Task: estimate the PBE result for the (110) surface of rock-salt BaTe (Fm-3m) (19.7 Å film).
Answer: surface energy 0.56 J/m2

Q: What does LDA give for MgSn$_{2}$Br$_{6}$ (P$\bar{3}$1m)?
A: The hole mass (harmonic mean over directions) is 0.507 m_e.

Task: estimate the PBE+D3(BJ) result for a 2D sheet of ZrSnSe$_{4}$ (P2/m) (2-layer slab).
Answer: work function 5.85 eV

Q: What does PBE give for HfSnSe$_{4}$ (Pc)?
A: The formation energy is -0.69 eV/atom.

Task: estimate the r2SCAN+rVV10 result for the neutral point defect Sn$_\text{Si}$ (site 9 of 9) in ordered Sn$_{0.1}$Si$_{0.9}$ (Cm) (Si-rich case, periodic cell with 30 atoms).
Answer: formation energy -0.30 eV

Q: What does LDA give for the (100) face of perovskite LaLuO$_{3}$ (11.8 Å thick)?
A: The calculated band gap is 3.22 eV.
In experiments on bulk LaLuO3 (perovskite, Pnma), the optical gap is 5.6 eV.

Q: What does PBE+D3(BJ) give for a 2D sheet of HfSnS$_{4}$ (C2/m) (2-layer slab)?
A: The ionization energy is 6.51 eV.

Q: What does PBE give for Al$_{5}$InN$_{6}$ (C2/m)?
A: The volume is 9.3 Å³/atom.

Q: What does LDA give for the (100) surface of In2GaAl3As6 (C2/m) (13.6 Å film)?
A: The surface energy is 0.65 J/m2.

Q: What does PBE+D3 give for LiBiSb$_{7}$InTe$_{14}$ (Pm) (remark: doubtful: it includes the strain energy of another functional's geometry)?
A: The formation energy is -0.21 eV/atom.

Task: estimate the HSE06@PBE result for a 2D sheet of GaS (P$\bar{6}$m2) (2-layer slab).
Answer: calculated smallest direct gap 3.113 eV
As measured, bulk GaS (P63/mmc) has a smallest direct gap of 2.92 eV (modulated reflectance at room temperature).

Q: What does HSE06@PBE give for a slab cut parallel to the (101) plane of ZrO$_{2}$ (thickness ~15 Å, S replacing the outermost O atoms)?
A: The ionization energy is 7.71 eV.

Q: What does PET-MAD-S 1.6 (machine-learned potential) give for the (010) surface of Ta2NbCN2 (Amm2) (18.5 Å film)?
A: The surface energy is 3.17 J/m2.

Task: estimate the r2SCAN result for the point defect Al$_\text{Si}$ in ThRh$_{2}$Si$_{2}$ (I4/mmm) (site fraction 1/10).
Answer: density of states within about 0.4 eV of the Fermi level 0.504 states/eV per atom

Q: What does PET-OMat-S (machine-learned potential) give for a 2D sheet of Sn$_{2}$ScBiSb$_{2}$Te$_{8}$?
A: The energy of mixing from SnBiSbTe4 and SnScSbTe4 as such sheets is 3.010 meV/atom.

Task: estimate the r2SCAN result for the (100) face of BaSi (Cmcm) (9.9 Å thick).
Answer: surface energy 0.84 J/m2

Q: What does r2SCAN give for the point defect Cd$_\text{Ga}$ (site 1 of 2) in ordered In$_{0.5}$GaAl$_{0.5}$O$_{3}$ (Cm) (site fraction 1/6)?
A: The net spin moment of the cell is 1 μB and the largest spin moment on one atom is 0.181 μB.

Q: What does PBE give for ordered Hf$_{0.5}$Zr$_{0.5}$Si$_{2}$ (Amm2)?
A: The volume is 16.6 Å³/atom.

Q: What does r2SCAN give for the (110) face of SnSi$_{2}$ (I4$_{1}$/amd) (7.0 Å thick)?
A: The density of states within about 0.2 eV of the Fermi level is 0.366 states/eV per atom.

Task: estimate the r2SCAN result for the (010) face of ordered Sc$_{0.25}$In$_{0.5}$Al$_{0.25}$N (Cm) (6.8 Å thick).
Answer: ionization energy 5.06 eV

Task: estimate the HSE06@PBE result for a sheet of SnGeSSe (Pmc21) (4 layers).
Answer: calculated band gap 1.04 eV

Q: What does PET-OMAD-S (machine-learned potential) give for the neutral point defect Va$_\text{Ta}$ (site 1 of 2) in TaMoN$_{2}$ (P3m1) (relative to the pure elements, supercell of 32 atoms)?
A: The formation energy is 2.73 eV.

Task: estimate the PET-OMat-S (machine-learned potential) result for the point defect Ta$_\text{Hf}$ (next to 6 C) in Hf$_{4}$C$_{3}$N (Pm$\bar{3}$m) (site fraction 1/16).
Answer: substitution energy 0.58 eV

Q: What does MS2 give for B2 CoFe?
A: The net magnetic moment is 2.35 μB/atom.
As measured, it has a saturation moment per atom of 2.5 μB (0 K).

Task: estimate the PBEsol result for the (110) face of V$_{2}$ZnAl (P4/mmm) (3.7 Å thick).
Answer: surface energy 1.95 J/m2

Q: What does PBEsol give for a slab cut parallel to the (100) plane of TiSi (thickness ≈ 13 Å)?
A: The work function is 2.98 eV.

Task: estimate the PBEsol result for the (110) face of Heusler Ni$_{2}$MnIn (6.3 Å thick).
Answer: work function 4.68 eV

Task: estimate the PBEsol result for the (11$\bar{2}$0) face of Ge$_{5}$C (P3m1) (5.7 Å thick).
Answer: density of states within about 0.2 eV of the Fermi level 0.356 states/eV per atom

Q: What does LAK give for ordered Zr$_{0.25}$Ti$_{0.75}$CoSb (P$\bar{4}$3m) (remark: doubtful: it includes the strain energy of another functional's geometry)?
A: The energy of mixing from TiCoSb and ZrCoSb in the F-43m structure is 15.93 meV/atom.

Q: What does PET-OMAD-S (machine-learned potential) give for the (110) face of ordered Hf$_{0.5}$Ti$_{0.5}$O$_{2}$ (I4$_{1}$/amd) (7.1 Å thick)?
A: The surface energy is 1.00 J/m2.

Q: What does PBE give for Y$_{2}$Sc$_{2}$In$_{2}$GaN$_{7}$ (Imm2) (remark: doubtful: it includes the strain energy of another functional's geometry)?
A: The formation energy is -0.87 eV/atom.

Task: estimate the PW91 result for Hf$_{2}$Pd (I4/mmm).
Answer: density of states within about 0.2 eV of the Fermi level 0.607 states/eV per atom and mean Fermi velocity 4.739 10⁵ m/s